Calculated properties

Within DFT (r2SCAN), YLuGe2O7 in C2 is found to have a directionally averaged hole effective mass (harmonic mean) of 2.228 m_e.

orthorhombic gallium orthotantalate (GaTaO4) in Cmmm (+3% uniaxial strain along [100]) was studied in GW (G₀W₀@PBE), where its calculated Eg equals 3.3 eV. In experiments on unstrained GaTaO4 (P2/c), the band gap is 4.61 eV (powder, diffuse reflectance).

tetragonal In2SeI4 in I4/mmm was studied in optB88-vdW, where its Debye temperature from elastic constants equals 113.3 K.

Within r2SCAN+rVV10, tetragonal ordered Mg0.8Zn0.2O in I4/mmm (at 12 GPa) is found to have a calculated lowest direct bandgap of 5.020 eV.

Within hybrid DFT (HSE06), monoclinic ordered Mg0.75Zn0.25S0.5Se0.5 in C2 is found to have a calculated Eg of 3.7 eV.

tetragonal ordered Sn0.1Ge0.3Si0.6 in I-4m2 (-2% uniaxial strain along [110]) was studied in DFT (r2SCAN), where its unit-cell parameter a equals 3.941 Å, its unit cell dimension c equals 28.28 Å, its mass density equals 3.821 g/cm3, its nearest-neighbor distance averaged over all atoms equals 2.404 Å, its minimum distance from Sn to its nearest neighbors equals 2.545 Å and its maximum first-shell bond length around tin equals 2.545 Å.

Within hybrid DFT (HSE06), BaSr2CaTe4 in Cmmm is found to have a cell volume per atom of 38 A^3/atom.

Within DFT (PBEsol), rhombohedral BaCaBiBr in R-3m is found to have a mean clamped-ion dielectric constant of 6.340, an orientationally averaged refractive index in the long-wavelength limit of 2.518 and a Δn (ne − no) of -0.168.

Within DFT (PBEsol), tetragonal LaW2Si2C in P4/mmm is found to have a stiffness matrix element C33 of 318.2 GPa, a stiffness matrix element C44 of 100.8 GPa, an isotropically averaged Drude plasma energy of 4.030 eV, an intraband plasma energy for polarisation parallel to the basal plane of 4.218 eV, an ωp ∥ c of 3.626 eV and a ρ0λ averaged over transport directions of 15.43 10⁻¹⁶ Ω m².

Within DFT (r2SCAN), tetragonal Al3P2Sb in I-4m2 (+2% uniaxial strain along [001], other dimensions held) is found to have a strain-induced change in total energy of 3.280 meV atom⁻¹ and a uniaxial stress (+ tensile, − compressive) of 2.260 GPa.

epsilon-indium sulphide (+0.5% biaxial strain in the (10-10) plane) was studied in hybrid DFT (HSE06), where its calculated lowest direct bandgap equals 1.623 eV, its strain-induced change in total energy equals 0.403 meV atom⁻¹ and its mean biaxial stress (tension positive) equals 0.585 GPa. In experiments on unstrained In2S3 (β, I41/amd), the smallest direct gap is 2.03 eV (300 K, optical).

tetragonal ZrAgZnIn in P4mm was studied in hybrid DFT (HSE06), where its Debye temperature from elastic constants equals 279.9 K.

Within HSEsol, tetragonal ZnNi2In in P4/mmm is found to have a lowest optical phonon frequency at Γ (imaginary shown as negative) of 114.2 1/cm.

Within DFT (PBEsol), orthorhombic Ga2Al2PBi3 in Amm2 is found to have a Debye temperature from elastic constants of 206.7 K.

Within hybrid DFT (HSE06), tetragonal RuIrGa2 in P4/mmm (remark: doubtful: it includes the strain energy of another functional's geometry) is found to have an enthalpy of formation of -0.6 eV per atom.

monoclinic SrGe2Br6 in C2/m was studied in SCAN (remark: doubtful: it includes the strain energy of another functional's geometry), where its enthalpy of formation equals -1.3 eV per atom.

Within B3LYP, MgK2ZnH2F4 in I4/mmm is found to have a calculated Eg of 6.9 eV.

Within GFN1-xTB (tight binding), orthorhombic BGaAl3As5 in Imm2 is found to have a lowest optical phonon frequency at Γ (imaginary shown as negative) of 23.45 1/cm.

Within DFT (r2SCAN), monoclinic Zr5Mo in C2/m (+2.4% biaxial strain in the (001) plane, other dimensions held) is found to have a near-Fermi-level density of states (DOS, window half-width ≈ 0.2 eV) of 1.278 states/eV per atom, a strain-induced change in total energy of 17.76 meV atom⁻¹ and a mean biaxial stress (tension positive) of 5.093 GPa.

triclinic RbMgAsBrCl5 in P1 was studied in DFT (LDA) (remark: doubtful), where its directionally averaged hole effective mass (harmonic mean) equals 7.285 m_e.

orthorhombic K2GeClBr3 in Immm was studied in rev-vdW-DF2, where its cell volume per atom equals 34 A^3/atom.

Within evGW@r2SCAN, orthorhombic In2BiSbS6 in Pmn2_1 is found to have a calculated lowest direct bandgap of 2.697 eV.

Within r2SCAN+D3(BJ), monoclinic Ca2HgO2Cl2 in C2/m is found to have a mean clamped-ion dielectric constant of 3.280 and an orientationally averaged refractive index in the long-wavelength limit of 1.811.

cubic RbCs2As in Fm-3m was studied in DFT (PBEsol), where its stiffness matrix element C44 equals 11.93 GPa and its VRH Poisson's ratio equals 0.357.